Simulation summary

CaCu₃O₄ (No. 65), uniaxially strained by -0.5% along [010]
functional: HSE
remark: doubtful
net magnetic moment: 0.12 μB/atom

Ag3Mn3VS8 (R-3m)
functional: HISS
net magnetic moment: 0.87 μB/atom

YMn₂Ga₂ (No. 139)
functional: LDA
remark: not the ground state
net magnetic moment: 0.77 μB/atom

CaMnRuSi₂ (No. 119), magnetic ordering: UUD
functional: HSE
net magnetic moment: 0.18 μB/atom

USSe (Pnma), +1.5% uniaxial strain along [100], other dimensions held
functional: rVV10
net magnetic moment: 0.67 μB/atom
observed: USSe (Pnma): net moment 0.363 μB/atom (at 2 K, by SQUID magnetometry, on a single crystal)

Co₅CuTi₆ (No. 65), (100)-plane biaxial strain: +2%
functional: r²SCAN
net magnetic moment: 0.30 μB/atom

Pu₃Al (No. 99)
functional: r2SCAN-L
net magnetic moment: 0.00 μB/atom

Sr2V3O8 (C2/m)
functional: HSE
net magnetic moment: 0.23 μB/atom

Au₄MnGa (No. 65)
functional: r2SCAN+rVV10
net magnetic moment: 0.69 μB/atom

NiVO4 (Imma), -1.2% biaxial strain in the (001) plane
functional: HSE
net magnetic moment: 0.17 μB/atom

K₂BiRuO₆ (No. 225)
functional: LDA
net magnetic moment: 0.00 μB/atom

FeAu₅Ag₂ (No. 139)
functional: vdW-DF-C09
net magnetic moment: 0.40 μB/atom

ZrV2SnSe8 (P-3m1), spins alternating (0001) planes
functional: LDA
net magnetic moment: 0.00 μB/atom

LiSmPd₂P₂ (No. 164), uniaxially strained by -1.2% along [1-100]
functional: BEEF-vdW
net magnetic moment: 0.93 μB/atom

FeIr2Zn (P4/mmm)
functional: PBEsol+SOC
remark: not the ground state
net magnetic moment: 0.41 μB/atom

antiperovskite Co₃CuN
functional: GGA-PBEsol
net magnetic moment: 0.77 μB/atom

alpha-nickel molybdate (No. 12)
functional: r²SCAN
net magnetic moment: 0.33 μB/atom

FeIr₄ (No. 12), -3% biaxial strain parallel to (001), zero out-of-plane strain
functional: r²SCAN
net magnetic moment: 0.00 μB/atom

MoIn₂SbO₈ (No. 65)
functional: TASK
net magnetic moment: 0.08 μB/atom

K₂BaMnV₂O₈ (No. 164), (11-20)-plane biaxial strain: +2%
functional: AM05+U
net magnetic moment: 0.36 μB/atom

TiCoIrAl (No. 93)
functional: PBEsol+SOC
net magnetic moment: 0.24 μB/atom

Hf₄TiV (No. 38)
functional: WC
net magnetic moment: 0.39 μB/atom

MnPt₇ (No. 65)
functional: mBEEF
net magnetic moment: 0.59 μB/atom

UPt₅Al₂ (No. 139)
functional: LDA
net magnetic moment: 0.26 μB/atom